DFT results

- Al4PAs3 (Pm), neutral Al-on-P antisite, 32-atom cell, from the pure elements: MACE-MPA-0 (machine-learned potential) defect formation energy 2.77 eV
- In3Ga2P2As3 (Cm): HSE06 computed widest gap near the Fermi level 0.963 eV, computed gap between filled and empty levels 0.963 eV
- monoclinic ZrSSe (No. 10), free-standing 2D crystal, 1-layer-thick film: rVV10 mean electron mass 0.39 electron masses
- monoclinic Fe-Ir-Rh compound Fe2IrRh6(001) (No. 12), 6.4 Å thick: r2SCAN mean distance to the nearest neighbour 2.625 Å, distance between the film's outermost nuclei 4.400 Å, shortest distance between two atoms 2.597 Å
- monoclinic lithium platinum oxide Li2PtO3(010) (No. 12), 9.0 Å thick: HSE06 computed band gap 0.74 eV [measured: bulk Li2PtO3 (C2/m): band gap 2.3 eV (UV-visible reflectance)]
- orthorhombic Li2SrPH (No. 63): PBEsol density 2.812 g/cm³, mean distance to the nearest neighbour 2.194 Å, lattice constant a 4.093 Å, lattice constant b 10.86 Å, mean distance from P to its 6 nearest neighbours 2.508 Å
- rhombohedral Hf-Rh-In compound Hf3Rh4In (No. 166), neutral hafnium vacancy (14-fold site), 32-atom supercell, referenced to the pure elements: r²SCAN+rVV10 (remark: doubtful: it includes the strain energy of another functional's geometry) defect formation energy 2.76 eV
- trigonal tin platinum selenide SnPt4Se10 (No. 164), sulfur atom occupying a selenium lattice site (site 5 of 5), 10% S-doped: rSCAN density of states within about 0.4 eV of the Fermi level 0.170 states/eV per atom
- double perovskite La2CoPtO6(010), 5.8 Å thick: HSE06 electron affinity 4.45 eV
- AsP3, tellurium atom occupying an arsenic lattice site in a sheet, 1 of 12 replaced: TASK (remark: doubtful) electron affinity 4.07 eV
- monoclinic niobium sulfide Nb2S (No. 12), nitrogen atom occupying a sulfur lattice site (site 1 of 2), 1 of 12 replaced: PBEsol density of states within about 0.4 eV of the Fermi level 0.594 states/eV per atom
- trigonal cobalt aluminum silicide Co2AlSi2 (No. 164), antimony atom occupying a cobalt lattice site, 1 of 12 replaced: r²SCAN+rVV10 substitution energy 5.13 eV
- magnesium titanium oxide MgTi3O6, slab cut parallel to the (11-20) plane, slab thickness of about 8 Å, surface indexed in the ordered cell: HSE06 ionization potential 4.44 eV
- tetragonal Cr-Co compound CrCo4(110) (No. 87), 7.7 Å thick: PBEsol (remark: doubtful) mean distance to the nearest neighbour 2.374 Å, distance between the film's outermost nuclei 6.753 Å, shortest distance between two atoms 2.342 Å
- pyrite PtN2, beryllium atom occupying a platinum lattice site, 1 of 8 replaced: HSE06 (remark: doubtful: it includes the strain energy of another functional's geometry) substitution energy 1.37 eV
- monoclinic Fe-Co-Ni compound FeCoNi3 (No. 8): r2SCAN density of states within about 0.4 eV of the Fermi level 0.805 states/eV per atom, spin polarisation near the Fermi level -66.01 %, shear modulus (Hill average) 95.11 GPa, Young's modulus (Hill average) 247.7 GPa, largest spin moment on one atom 3.066 μB, energy of mixing from Fe2Ni3 and Co2Ni3 in the C2/m structure -15.66 meV/atom
- RbBeCl3 (Cmc21), (010) surface, 6.9 Å film: PBEsol surface energy 0.10 J/m²
- orthorhombic Pt-Zn-In-Ga compound Pt4ZnIn2Ga (No. 42): PBEsol (remark: doubtful: the cell and its end members may not have kept one structure) energy of mixing from Pt4Zn3Ga and Pt4In3Ga in the I4/mmm structure 32.4 meV/atom
- orthorhombic lanthanum zinc aluminum silicide La2Zn4Al3Si (No. 21), gallium atom occupying a zinc lattice site (site 2 of 3), 1 of 12 replaced: vdW-DF2 density of states within about 0.4 eV of the Fermi level 0.289 states/eV per atom
- trigonal Ba-Ag-In compound Ba2Ag6In(10-11) (No. 164), 8.2 Å thick: HSE06 (remark: doubtful: it includes the strain energy of another functional's geometry) surface energy 0.64 J/m²
- hexagonal Ta-V-Fe compound Ta2VFe3 (No. 194): r2SCAN (remark: doubtful) lattice constant a 4.894 Å, lattice constant c 7.961 Å
- M-GdTaO4, sulfur atom occupying an oxygen lattice site (4-fold site), 1 of 16 replaced: r2SCAN (remark: doubtful: it includes the strain energy of another functional's geometry) substitution energy 4.33 eV
- rhombohedral BaSrNCl(11-20) (No. 160), 11.8 Å thick: r²SCAN+D4+SOC electron affinity 1.07 eV
- orthorhombic lithium calcium antimonide LiCaSb(001) (No. 62), 16.4 Å thick: HSE06 share of 589 nm light that the free film absorbs 10.09 %, share of 193 nm light that the free film absorbs 18.55 %
- rhombohedral NaAlSnPbO6 (No. 146): SevenNet-0 (machine-learned potential) volume 12.3 Å³ per atom
- tetragonal cesium rubidium telluride CsRbTe (No. 129): HSE06 computed widest gap near the Fermi level 2.620 eV, computed gap between filled and empty levels 2.620 eV
- monoclinic Cd3O2Cl2(010) (No. 14), 10.1 Å thick: PBEsol surface energy 0.56 J/m²
- tetragonal Ti-Pd compound Ti3Pd5 (No. 123): MS-B86bl density of states within about 0.4 eV of the Fermi level 0.680 states/eV per atom
- HfZrC (P3m1), neutral Hf vacancy, 27-atom cell, from the pure elements: MACE-MPA-0 (machine-learned potential) defect formation energy 4.24 eV
- tetragonal titanium iron rhodium boride Ti2FeRh5B2 (No. 127), neutral rhodium vacancy (4-fold site), 40-atom supercell, referenced to the pure elements: r2SCAN defect formation energy 1.83 eV
- tetragonal Fe-Co-Pt compound FeCo2Pt (No. 123): PBEsol density of states within about 0.4 eV of the Fermi level 1.052 states/eV per atom, spin polarisation near the Fermi level -38.95 %, shear modulus (Hill average) 111.8 GPa, Young's modulus (Hill average) 288.1 GPa, elastic constant C11 318.5 GPa, elastic constant C12 184.5 GPa
- HfNi4P2 (P42/mnm): PBEsol density of states within about 0.4 eV of the Fermi level 0.668 states/eV per atom